DFT results

With PET-OMat-S (machine-learned potential), we obtain for Sc₂Zr₂CoNiZn₂ [I4mm] an energy of formation of -0.4 eV/atom. Calculations on K₅H₄I [Immm] with PET-MAD-S 1.6+D3(BJ) (machine-learned potential) yield a volume of 28 Å³/atom. With r2SCAN meta-GGA, we obtain for ordered BaTe₀.₇₅S₀.₂₅ [Pm-3m] a density of 4.815 g/cm³, a mean distance to the nearest neighbour of 3.464 Å, a lattice constant a of 6.928 Å, a mean distance from Te to its 6 nearest neighbours of 3.464 Å and a mean distance from S to its 6 nearest neighbours of 3.464 Å. With HISS, we obtain for MgHg3ZnTe5 [R3m] (-2.4% uniaxial strain along [11-20]) a volume of 33 Å³/atom. Calculations on NbSiBi [P4/nmm] with HSE06 hybrid DFT (remark: without LO-TO splitting) yield a top optical phonon of 377 cm-1. Calculations on Y3Ir2CuAl3 [P-62m] with MACE-MPA-0 (machine-learned potential) yield an energy of formation of -0.7 eV/atom. Calculations on AuInAt₄ [I-4] (on the lattice of AgInAt4) with DD-RSH-CAM yield a calculated smallest direct gap of 2.262 eV. Calculations on ZrIrP [F-43m] with r2SCAN meta-GGA yield a lowest optical phonon at the zone centre (negative if imaginary) of 197.0 cm⁻¹, a mean lattice thermal conductivity at 300 K of 8.762 W/(m K) and a mean lattice thermal conductivity at 300 K with a single isotope of each element of 8.866 W/(m K). Calculations on InAlWO₆ [P-31c] with r2SCAN+D3(BJ) yield a volume of 11 Å³/atom. With HSE06 hybrid DFT, we obtain for Cs2Cd2SSe2 [C2/m] (+1% biaxial strain in the (100) plane) a longest distance from S to its first shell of neighbours of 2.490 Å and a strain normal to the (100) plane of -0.791 %. Calculations on Pt₅In [P-62m] with r2SCAN meta-GGA (remark: without LO-TO splitting) yield a top optical phonon of 175 cm-1. With SevenNet-l3i5+D3(BJ) (machine-learned potential), we obtain for NaGeP [R3m] a lowest optical phonon at the zone centre (negative if imaginary) of 114.8 cm⁻¹. With r2SCAN meta-GGA, we obtain for Ra₃SrTe₄ [Cmmm] a hole mass (harmonic mean over directions) of 0.425 m_e. With DFT (PBEsol), we obtain for Co₂ZnPb [Immm] a density of states within about 0.4 eV of the Fermi level of 0.775 states/eV per atom, a spin polarisation near the Fermi level of 0.37 %, a highest zone-centre vibration of the computed cell of 216.1 cm⁻¹ and a largest spin moment on one atom of 0.352 μB. Calculations on Cs2LiInCl6 [Fm-3m] (at 1 GPa) with TPSS yield a volume of 27 Å³/atom. When Cs2LiInCl6 (R-3m) at ambient pressure is measured, the volume is 28.02 Å³/atom (diffraction). Calculations on WMo₂VC₄ [Pmm2] with LDA+SOC yield a density of states within about 0.2 eV of the Fermi level of 0.450 states/eV per atom. Calculations on half-Heusler ScPdSb [F-43m] (+1.5% biaxial strain in the (001) plane) with DFT (PBEsol) yield a volume of 21 Å³/atom. With HISS, we obtain for TiTaMg2 [P4/mmm] a calculated band gap of 0.0 eV. With r2SCAN meta-GGA, we obtain for Ga₅BSb₆ [Pmm2] a density of 5.621 g/cm³, a mean distance to the nearest neighbour of 2.530 Å, a lattice constant a of 4.225 Å, a lattice constant b of 12.73 Å, a lattice constant c of 5.985 Å and a mean distance from the Sb site to its first shell of neighbours of 2.577 Å. Calculations on BiCuO₄ [Cmmm] (+1% biaxial strain in the (001) plane, other dimensions held) with r2SCAN meta-GGA yield a calculated band gap of 0.0 eV. Calculations on Cr₄C₅ [I4/m] with MACE-MPA-0 (machine-learned potential) yield a volume of 9 Å³/atom. With DD-r2SCANH, we obtain for Zn₂Cd₂SeS₃ [P1] a calculated smallest direct gap of 2.606 eV. With PET-OMat-S+D3(BJ) (machine-learned potential), we obtain for In2GaN3 [P-3m1] (-0.75% uniaxial strain along [0001]) a volume of 12 Å³/atom. Calculations on BeHg3S4 [I-42m] (-0.5% biaxial strain in the (001) plane) with r2SCAN+D3(BJ)-ATM yield a calculated band gap of 0.8 eV.